First-principles data

crystal & space group & theory & volume [Å³/atom] & observed \\
\hline
C10H8ClN3 & P-1 & SevenNet-l3i5+D3(BJ) (machine-learned potential) & 9.8 & volume 10.36 Å³/atom (100 K, diffraction) \\